At the DFT (PBE) level, hexagonal VRh3Co3As4 (P-6m2, no. 187) shows an a-axis length of 7.050 Å and a unit-cell edge length c of 3.603 Å. According to PBE+U, rhombohedral EuCo12C6 (R-3m, no. 166) has an a-axis length of 9.332 Å and a unit-cell edge length c of 7.321 Å. At the DFT (PBEsol) level, M'-YTaO4 (biaxially strained by -1.2% in the (001) plane) shows an a-axis length of 5.044 Å, a b-axis length of 5.357 Å, a unit-cell edge length c of 5.328 Å, a density of 7.753 g/cm^3, an average nearest-neighbor distance of 1.974 Å and a distance from yttrium to the closest atom in its first coordination shell of 2.282 Å. When YTaO4 (M' monoclinic, P2/c) is measured, the density is 7.55 g/cm³ (lightly doped phosphor). When YTaO4 (P2/c) is measured, a = 5.11, c = 5.292 Å (XRD, on the paper's own axes). At the DFT (PBEsol) level, Cu6InAuS4 (R-3) shows an a-axis length of 5.726 Å, a unit-cell edge length c of 20.31 Å, a density of 7.095 g/cm^3, an average nearest-neighbor distance of 2.419 Å, a distance from copper to the closest atom in its first coordination shell of 2.359 Å and a distance from Cu to its farthest first-shell neighbor of 2.607 Å.